Calculated properties

## Zr2Cu2Si2AsP (P4mm)
PET-OMat-S (machine-learned potential) results
B0: 130 GPa

## lead cadmium tin sulfide (Pb3CdSnS5) (R3m), uniaxial [0001] strain of +0.5%
HSE results
computed band gap Eg: 0.75 eV

## Br2F4HfK2 (C2/m)
r²SCAN results
⟨ε∞⟩: 2.197
polarization-averaged long-wavelength refractive index: 1.482

## perovskite AlCTi3, +2.25% [110] uniaxial strain, lateral dimensions fixed
HSE results
computed band gap Eg: 0.00 eV

## Cd4SSeTe2 (Cm)
r²SCAN results
remark: without LO-TO splitting
highest phonon wavenumber at q = 0 (without LO–TO splitting): 258 1/cm

## iron cobalt aluminum silicide (FeCo5Al3Si3) (Imm2)
DFT-LDA results
magnetic moment: 0.19 μB per atom

## Bi3SbS4Br4 (P1), +2.4% biaxial strain in the (100) plane
SevenNet-0+D3(BJ) (machine-learned potential) results
volume: 27.5 Å^3/atom

## platinum zinc silicide (PtZn2Si) (P63/mmc), using the PtZn2Al cell parameters
GGA-PBEsol results
room-temperature resistivity: 22.6 μΩ-cm

## VTaNbIr (F-43m), on the lattice of TiTaNbIr
mBEEF results
remark: doubtful
⟨vF⟩: 2.563 10⁵ m/s

## InSiTe3 (P-31m), -2.4% uniaxial strain along [1-100]
r²SCAN+D3(BJ) results
remark: without LO-TO splitting
highest phonon wavenumber at q = 0 (without LO–TO splitting): 491 1/cm

## tantalum cobalt arsenide (TaCo2As2) (P-3m1)
PET-OMat-S (machine-learned potential) results
remark: without LO-TO splitting
highest phonon wavenumber at q = 0 (without LO–TO splitting): 299 1/cm

## CdMg2Se2Te (Cmc21), -3% [100] uniaxial strain, lateral dimensions fixed
r²SCAN results
static dielectric constant κ: 7.8

## iron boride (FeB) (Cmcm), +2.4% biaxial (001) strain at constant perpendicular cell length
MACE-MPA-0 (machine-learned potential) results
softest optical mode frequency at q = 0 (negative if unstable): 184.7 1/cm

## TaSi5C6 (P3m1)
vdW-DF3-opt1 results
density of states N(E) averaged over approximately EF ± 0.4 eV: 0.180 states/eV per atom

## β-GaN, -3% biaxial (110) strain at constant perpendicular cell length
PBEsol+D3(BJ) results
total energy per atom referenced to zero strain: 36.05 meV per atom
avg. in-plane stress (+ = tension): -16.89 GPa

## Hf-Zn-Ni-Al compound Hf2ZnNi3Al2 (P-4m2)
optB86b-vdW results
E_f: -0.55 eV atom⁻¹

## M-O4TaY (C2/c)
PET-OMAD-S (machine-learned potential) results
remark: without LO-TO splitting
highest phonon wavenumber at q = 0 (without LO–TO splitting): 803 1/cm
experiment: highest zone-centre phonon = 825 cm⁻¹ (powder, Raman at room temperature)

## Mg-Pd-Au compound MgPd3Au2 (P-3m1)
r²SCAN+rVV10 results
computed band gap Eg: 0.00 eV

## scandium aluminum nitride (Sc2AlN3) (Pmmm)
PET-OMAD-S (machine-learned potential) results
volume: 10.3 Å^3/atom

## potassium aluminum selenide (KAlSe2) (I4/mcm)
optB88-vdW results
volume: 26.2 Å^3/atom

## WPt3 (I4/mmm), at 5 GPa
HSE results
computed band gap Eg: 0.00 eV

## rutile O2Sn (P42/mnm), uniaxial [001] strain of -3%
PBEsol on HSE06 bands+SOC results
directionally averaged electron mobility at 300 K: 331.7 cm² V⁻¹ s⁻¹
electron mobility along the stress direction at 300 K: 426.7 cm² V⁻¹ s⁻¹
μn (⊥ stress, avg., 300 K): 284.2 cm² V⁻¹ s⁻¹
experiment: O2Sn (P42/mnm): electron mobility = 260 cm²/(V s) (single crystal, undoped)

## CuGa2S3Br (Cm)
GGA-PBEsol results
polycrystalline shear modulus in the Voigt-Reuss-Hill approximation: 24.90 GPa
Young's modulus E in the Hill approximation: 63.25 GPa
Poisson's ratio (Voigt–Reuss–Hill average): 0.270
longitudinal sound velocity vl (polycrystalline): 4.309 km/s
transverse sound velocity vt of the polycrystalline aggregate: 2.418 km/s
θD from elastic constants: 289.8 K

## Ti2Pt2GeSi (R3m)
EV93 results
mh* (harmonic average over directions): 0.696 mₑ